Ba2O6TiZr (Fm-3m) by HSE -> calculated band gap 4.0 eV [lab value: Ba2O6TiZr (alloy, Pm-3m): band gap = 3.3 eV (diffuse reflectance)]
F2Pb (P4_12_12), in the SnF2 lattice by GLLB-SC -> calculated band gap 6.9 eV [lab value: unstrained F2Pb (cubic, Fm-3m): band gap = 5.0 eV]